Calculations on 2H-SiC (ε_biax = -1% in the (0001) plane) with GFN1-xTB (tight binding) yield a volume of 11.1 Å³ per atom. Experiment gives unstrained SiC (P63mc) a volume of 10.34 Å³/atom (diffraction).

Calculations on SnCO4 in P321 with DFT-PBEsol yield a volume of 14.5 Å³ per atom.

Calculations on α-WO3 in P4/nmm with rev-vdW-DF2 yield a volume of 13.9 Å³ per atom. In the lab, it shows a volume of 13.83 Å³/atom (diffraction).

Calculations on HfSi3O8 in R3m with MACE-MPA-0+D3(BJ) (machine-learned potential) yield a volume of 19.9 Å³ per atom.

Calculations on ordered Ge0.5Si0.5C in P-4m2 (ε_biax = -2.25% in the (001) plane) with DFT-PBE yield a volume of 11.0 Å³ per atom.

With DFT-PBEsol, we obtain for ordered Al0.6In0.4N in R-3m a volume of 10.0 Å³ per atom.

Calculations on WSnS2Te2 in Imm2 with SevenNet-l3i5 (machine-learned potential) (remark: doubtful: it relaxed to a cell whose proportions differ from the given one's by over 8%) yield a volume of 29.3 Å³ per atom.

Calculations on ordered KCuSe0.5Te0.5 in P4mm with DFT-PBEsol yield a volume of 24.2 Å³ per atom.

With DFT-PBE, we obtain for BiSbO4 in I41/a a volume of 14.1 Å³ per atom. Experiment gives BiSbO4 (C2/c) a volume of 12.86 Å³/atom (293 K, diffraction).

Calculations on B1 HfN with DFT-r2SCAN yield a volume of 11.5 Å³ per atom. As measured, HfN (Fm-3m) has a volume of 11.53 Å³/atom (diffraction).

With DFT-PBEsol, we obtain for the iridium molybdenum oxide IrMoO5 in Amm2 (ε_biax = +1.2% in the (001) plane) a volume of 13.2 Å³ per atom.

With SevenNet-l3i5+D3(BJ) (machine-learned potential), we obtain for the indium gallium oxide InGaO3 in R-3 a volume of 11.4 Å³ per atom. As measured, InGaO3 (P63/mmc) has a volume of 11.42 Å³/atom (diffraction).

Calculations on ordered In0.6Ga0.4P in I-4m2 (-1.2% [100] uniaxial strain) with DFT (LDA) yield a volume of 22.8 Å³ per atom.

With DFT (LDA), we obtain for rock-salt InN in Fm-3m a volume of 12.1 Å³ per atom. Experimentally, InN (P63mc) has a volume of 15.39 Å³/atom (diffraction).

With DFT-PBEsol, we obtain for the titanium tin oxide TiSnO4 in Pnc2 (-0.8% [010] uniaxial strain) a volume of 11.2 Å³ per atom.

With DFT-PBE, we obtain for AlGa3As2Sb2 in P1 a volume of 27.0 Å³ per atom.

Calculations on the titanium tantalum niobium silicide TiTaNbSi6 in P2 with DFT (LDA) yield a volume of 13.9 Å³ per atom.

Calculations on AlB3N4 in Imm2 (under 4 GPa) with r2SCAN+rVV10 yield a volume of 9.1 Å³ per atom.

Calculations on hexagonal CdS (ε_biax = +1.2% in the (0001) plane) with Stillinger-Weber (force field) yield a volume of 25.3 Å³ per atom. As measured, unstrained CdS (P63mc) has a volume of 25.12 Å³/atom (diffraction).

Calculations on In2TeS in Amm2 with PET-OMat-S (machine-learned potential) yield a volume of 30.4 Å³ per atom.

With rigid-ion Morse (force field), we obtain for MgZn7O8 in R3m (-0.5% biaxial strain in the (10-10) plane) a volume of 11.7 Å³ per atom.

Calculations on the Ti-Mo-Ru-Co compound TiMoRu3Co3 in P4mm with vdW-DF2 yield a volume of 13.9 Å³ per atom.

Calculations on ordered Sc0.5In0.5N in R-3m with DFT-r2SCAN yield a volume of 12.1 Å³ per atom.

Calculations on the lead tin selenide Pb2SnSe3 in P-3m1 with RPBE yield a volume of 30.7 Å³ per atom.

With MACE-MPA-0+D3(BJ) (machine-learned potential), we obtain for ordered AlP0.5As0.5 in Cm (-0.5% [100] uniaxial strain) a volume of 21.3 Å³ per atom.

Calculations on FeSi-type CoGe with DFT-PBEsol yield a volume of 11.9 Å³ per atom.

Calculations on perovskite-type RbNbO3 in Amm2 (-1% biaxial strain in the (001) plane) with PET-MAD-S 1.6 (machine-learned potential) yield a volume of 13.7 Å³ per atom. As measured, unstrained RbNbO3 (Amm2) has a volume of 13.63 Å³/atom (300 K, diffraction).

With DFT-r2SCAN, we obtain for ordered Hg0.5Cd0.5S0.5Te0.5 in R3m a volume of 30.4 Å³ per atom.

With DFT (LDA), we obtain for NbTiV2O8 in Imm2 a volume of 10.1 Å³ per atom.

With PET-MAD-S 1.6 (machine-learned potential), we obtain for eta-AuSn4 in Ccce (ε_biax = -3.6% in the (100) plane) a volume of 24.7 Å³ per atom. Experiment gives unstrained AuSn4 (Aea2) a volume of 24.84 Å³/atom (diffraction).

Calculations on LaGeAs in I-4m2 with DFT (LDA) yield a volume of 23.0 Å³ per atom.

Calculations on GeZnO2 in P3m1 with DFT (LDA) yield a volume of 13.8 Å³ per atom.